With rev-vdW-DF2, we obtain for AgAuCl4 (space group P21/c) a ΔHf of -0.5 eV/atom.
Calculations on PtCs2S2 (space group Immm) with DFT (r2SCAN) yield an electronic dielectric permittivity εel (r2SCAN meta-GGA) of 5.34.
With DFT-PBE, we obtain for thallium arsenic selenide (Tl3AsSe3) (space group R3m) a ΔHf of -0.3 eV/atom.
Calculations on cryolite (sodium aluminum hexafluoride) with r²SCAN, harmonic yield a lowest zone-center optical phonon frequency from r2SCAN (imaginary modes shown as negative) of 74 cm^-1, a maximum Γ-point phonon frequency ω_max (r²SCAN, no non-analytic term correction) of 623 cm^-1, a lowest cell-doubling phonon frequency (r2SCAN, negative if imaginary) of 43 cm^-1, a softest unstable phonon frequency calculated with the r2SCAN functional (negative, or 0 if there is none) of 0 cm^-1, a highest r2SCAN phonon frequency of 681 cm^-1 and a r2SCAN phonon frequency averaged over all modes of 291 cm^-1. As measured, it has a highest zone-centre phonon of 608 cm⁻¹ (powder, 295 K, ATR infrared).